Computed values

r²SCAN+D3 predicts that scacchite (MnCl2) in R-3m (remark: D3 may have made this false) has a V/N of 22.5 Å³/atom.
PBE+D3 predicts that Ni in #225 has a V/N of 10.5 Å³/atom. As measured, it has a volume of 10.94 Å³/atom (diffraction).
r²SCAN+D4 predicts that skutterudite EuOs4Sb12 has a V/N of 24.0 Å³/atom.
PBE0 gives alpha-MnSO<sub>4</sub> a V/N of 12.3 Å³/atom. When it is measured, the volume is 12.09 Å³/atom (diffraction).
r²SCAN+D4 predicts that ThO2 in Fm-3m has a V/N of 14.6 Å³/atom. Experiment gives it a volume of 14.57 Å³/atom (diffraction).
r²SCAN0 gives B4C in Cm a V/N of 7.1 Å³/atom.
r²SCANh gives TaTl<sub>3</sub>S<sub>4</sub> in #217 a V/N of 29.1 Å³/atom. In experiments on it, the volume is 28.20 Å³/atom (diffraction).
r²SCAN+D4 gives beta-CrK<sub>2</sub>O<sub>4</sub> a V/N of 16.3 Å³/atom. When it is measured, the volume is 16.84 Å³/atom (diffraction).
optB88-vdW predicts that rocksalt MgO has a V/N of 9.5 Å³/atom. Experiment gives it a volume of 9.33 Å³/atom (298 K, diffraction).
BLYP gives NaCl-type SmTe (4f states included as valence states) a V/N of 37.2 Å³/atom.
PBE gives HgCr2Se4 in Fd-3m a V/N of 23.0 Å³/atom.
PBEsol gives chalcopyrite MgSiP<sub>2</sub> a V/N of 20.7 Å³/atom. Experiment gives it a volume of 20.65 Å³/atom (diffraction).
HSE06+D3 predicts that TiBr4 in Pa-3 has a V/N of 33.4 Å³/atom. Measurements on it find a volume of 35.67 Å³/atom (diffraction).
PBEsol gives Th<sub>2</sub>Cu<sub>3</sub>K<sub>3</sub>S<sub>7</sub> in #63 a V/N of 22.9 Å³/atom. When Th2Cu3K3S7 (Pbcn) is measured, the volume is 23.32 Å³/atom (273 K, diffraction).
r²SCAN+D3 predicts that La<sub>3</sub>Si<sub>2</sub> in #127 has a V/N of 27.7 Å³/atom.
rev-vdW-DF2 predicts that double hexagonal close-packed La has a V/N of 35.1 Å³/atom. Experiment gives La (P63/mmc) a volume of 37.42 Å³/atom (diffraction).
LAK gives α-CaF<sub>2</sub> a V/N of 13.5 Å³/atom. When it is measured, the volume is 13.59 Å³/atom (298 K, diffraction).
LAK gives orthorhombic alpha-CuSCN a V/N of 16.9 Å³/atom. In experiments on it, the volume is 16.53 Å³/atom (diffraction).
PET-OMATPES (a learned potential that was trained on r²SCAN), at its own relaxed structure and not DFT's predicts that hexagonal Laves phase Os<sub>2</sub>Y has a V/N of 17.9 Å³/atom.
HSE06+D3 predicts that Pb<sub>2</sub>VO<sub>8</sub>Se<sub>2</sub>Cl in #4 has a V/N of 15.3 Å³/atom. Experiment gives it a volume of 15.75 Å³/atom (293 K, diffraction).
vdW-DF-cx gives EuLiPSe<sub>4</sub> in #40 a V/N of 24.4 Å³/atom.
r2SCAN gives LiZnN in F-43m a V/N of 9.6 Å³/atom. Experiment gives LiZnN (F-43m) a volume of 9.67 Å³/atom (diffraction).
rVV10 predicts that dwornikite (NiSO<sub>4</sub>·H<sub>2</sub>O) has a V/N of 9.7 Å³/atom. In experiments on NiSO4·H2O (C2/c), the volume is 9.49 Å³/atom (113 K, diffraction).
PBE gives CaNb2O6 in Pbcn a V/N of 13.0 Å³/atom. In the lab, it shows a volume of 12.41 Å³/atom (diffraction).